First-principles data

According to HSE06+D3(BJ), Mg2Zn2S3Se (P3m1) has a calculated minimum direct band gap of 3.237 eV. At the GW (G₀W₀@PBE) level, C (Fd-3m) (+2.4% biaxial strain in the (001) plane) shows a calculated minimum direct band gap of 6.713 eV. Experimentally, unstrained C (diamond, Fd-3m) has a smallest direct gap of 7.3 eV (298 K). At the HSEsol level, a sheet of BiSbSeTe2 (+2% biaxial strain in its plane) shows a calculated minimum direct band gap of 1.320 eV. According to HSE06@PBE, Cl3GaI3Sb (P3, No. 143) has a calculated minimum direct band gap of 2.631 eV. At the HSEsol level, SrAgAs (P63/mmc) shows a calculated minimum direct band gap of 0.279 eV. At the PBEsol+D3(BJ) level, In3GaSe2S2 (P3m1) shows a calculated minimum direct band gap of 0.482 eV. At the hybrid DFT (HSE06) level, As4Ga5P (I-4m2, No. 119) shows a calculated minimum direct band gap of 1.274 eV. Experiment gives As4Ga5P (alloy, F-43m) a band gap of 1.62 eV (300 K). At the DFT (r2SCAN) level, Br2Sr (P4_2/mnm, No. 136) shows a calculated minimum direct band gap of 5.001 eV. According to HSEsol, NaS2Yb (R-3m, No. 166) (lattice fixed to that of NaYbSe2) (remark: 4f levels left out) has a calculated minimum direct band gap of 4.090 eV. At the hybrid DFT (HSE06) level, InO8Si2Ta (I-4m2, No. 119) shows a calculated minimum direct band gap of 5.478 eV. According to HSE03, tetragonal O2Zr has a calculated minimum direct band gap of 5.531 eV. Experimentally, O2Zr (tetragonal, P42/nmc) has a smallest direct gap of 5.87 eV (film, nanostructure, 5 nm layers in Al2O3 nanolaminate, Al2O3 absorption subtracted, optical transmission and reflection). At the PBE0@PBE level, GeO4Si (Pc, No. 7) (ε_biax = +3% in the (001) plane) shows a calculated minimum direct band gap of 7.440 eV. According to hybrid DFT (HSE06), C4HfSi3 (P3m1, No. 156) (under 6 GPa) has a calculated minimum direct band gap of 1.569 eV. At the DFT (r2SCAN) level, rock-salt ClRb (Fm-3m, No. 225) shows a calculated minimum direct band gap of 5.556 eV. As measured, ClRb (Fm-3m) has a band gap of 8.29 eV. At the GW (G₀W₀@PBE) level, cassiterite (O2Sn) (under 8 GPa) shows a calculated minimum direct band gap of 2.755 eV. As measured, O2Sn (P42/mnm) has a band gap of 3.5 eV (n-type electrode). At the r2SCANh level, As5In6Sb (P3m1, No. 156) (ε_[0001] = -2%, uniaxial) (remark: doubtful: the run may have ended in a false, metastable or unconverged electronic or spin state) shows a calculated minimum direct band gap of 0.206 eV. At the GW (G₀W₀@PBE) level, rutile-type BeF2 (P4_2/mnm, No. 136) shows a calculated minimum direct band gap of 12.81 eV. According to HSE06@PBE, Bi2S3Sb2Te3 (Cm, No. 8) has a calculated minimum direct band gap of 0.951 eV. At the HSE06@PBE level, ilmenite-type LiNbO3 (R-3, No. 148) shows a calculated minimum direct band gap of 5.867 eV. In the lab, LiNbO3 (R3c) shows a smallest direct gap of 4.3 eV (single crystal, 298 K, direct transition). According to DFT (PBEsol), Ba2BiNbO6 (I4/m) has a calculated minimum direct band gap of 2.188 eV. In the lab, Ba2BiNbO6 (double perovskite, R-3) shows a smallest direct gap of 3.24 eV (film, UV-vis transmission and reflection). At the MS2 level, defect chalcopyrite Ga2HgSe4 (ε_[001] = +1.5%, uniaxial) shows a calculated minimum direct band gap of 1.353 eV. In the lab, unstrained Ga2HgSe4 (thiogallate, I-4) shows a smallest direct gap of 1.95 eV (300 K, optical). At the HSE06@PBE level, MgO4Te (Cmcm, No. 63) shows a calculated minimum direct band gap of 3.372 eV. At the HSE06@PBE level, BeCl2 (P-3m1) (-1.6% uniaxial strain along [1-100]) shows a calculated minimum direct band gap of 7.685 eV. According to DFT (PBEsol), BaO6SrTi2 (Cm, No. 8) ((001)-plane biaxial strain: +4.5%, cell clamped out of plane) has a calculated minimum direct band gap of 2.750 eV. As measured, BaO6SrTi2 (alloy, Pm-3m) has a smallest direct gap of 3.96 eV (film, optical transmittance).